CoNiLaGe₂ in I4̄m2 by PET-OMat-S (machine-learned potential) → lowest optical phonon frequency at Γ (imaginary shown as negative) 97.15 1/cm
Cs2PbCl3I3 in R3m by SevenNet-l3i5+D3(BJ) (machine-learned potential) (remark: without LO-TO splitting) → highest Γ-point phonon frequency 234 1/cm
SrPbBr4 in P4/nmm by PET-MAD-S 1.6+D3(BJ) (machine-learned potential) → lowest optical phonon frequency at Γ (imaginary shown as negative) -48.22 1/cm
SbB₅N₆ in P6̄m2 by LAK (remark: doubtful: it includes the strain energy of another functional's geometry) → E_f 0.70 eV per atom
Ga₃P₂As in P3m1 by SevenNet-l3i5 (machine-learned potential) → bulk modulus K 67 GPa
KCl (muriate of potash) by WC → volume 30.8 Å3/atom [measured: volume = 31.08 Å³/atom (298 K, diffraction)]
hexagonal InNi₂, at 4.5 GPa by vdW-DF-cx (remark: doubtful: the average over energy may be far from the value at the Fermi level itself, and can even change the other way) → electronic DOS in a window of about ±0.2 eV centered on the Fermi energy 0.672 states/eV per atom
PbSnCl4 in C2/m by LDA (remark: doubtful: it includes the strain energy of another functional's geometry) → E_f -1.18 eV per atom